Calculated properties

At the GW (G0W0 from r²SCAN) level, the scandium indium chromium oxide Sc₃InCr₂O₁₂ (Amm2, no. 38) shows a 50th-percentile optical transition energy of 7.911 eV. According to r²SCAN, the cadmium mercury zinc telluride CdHg₂Zn₂Te₅ (I4̄m2, no. 119) has a harmonic mean of the directional hole effective masses of 0.125 m₀. According to HISS, the magnesium zinc telluride MgZn₂Te₃ (I4̄m2, no. 119) has a calculated Eg (direct) of 2.759 eV. At the SG4 level, a neutral La vacancy in MgLa2Pd2 (P4/mbm) (30-atom cell) shows a density of states N(E) averaged over approximately EF ± 0.4 eV of 0.679 states/eV per atom. At the LDA level, the (010) face of potassium sodium carbide KNaC₂ (Pnma, no. 62) (film thickness 10.9 Å) shows a calculated bandgap of 3.5 eV. According to GGA-PBEsol, a neutral hafnium vacancy in scandium hafnium nitride Sc₂HfN₃ (P3̄m1, no. 164) (24-atom supercell, elemental reference states) has a formation enthalpy of 5.9 eV. According to GGA-PBEsol, lithium orthotantalate (I4̄3m, no. 217) has a calculated width of the largest electronic gap close to EF of 4.370 eV and a calculated energy separation between the highest filled and lowest empty states of 4.370 eV. As measured, Li3TaO4 (alloy, Fm-3m) has a band gap of 4.65 eV. At the HSE06 level, the (112̄0) face of RhPd₂In₆ intermetallic (P3̄m1, no. 164) (film thickness 8.9 Å) (remark: doubtful: it includes the strain energy of another functional's geometry) shows a specific surface energy of 0.9 J/m2. According to SevenNet-0 (machine-learned potential), the (112̄0) face of C2 In1 Si1 Ti4 (P6̄m2, no. 187) (film thickness 6.1 Å) has a specific surface energy of 1.9 J/m2. At the LDA level, substitutional tungsten on the iridium site in A15 Cr₃Ir (substitution level 1/8) shows a density of states N(E) averaged over approximately EF ± 0.4 eV of 1.325 states/eV per atom. According to HSE06, the titanium niobium germanide TiNb₅Ge₂ (Amm2, no. 38) has a density of states N(E) averaged over approximately EF ± 0.4 eV of 0.522 states/eV per atom and a formation energy referenced to the Cmcm phases of Ti₃Ge and Nb₃Ge of 31.45 meV/atom. According to LDA, the gold aluminum phosphide Au₄AlP₁₀ (R3m, no. 160) has a density of states N(E) averaged over approximately EF ± 0.4 eV of 0.233 states/eV per atom.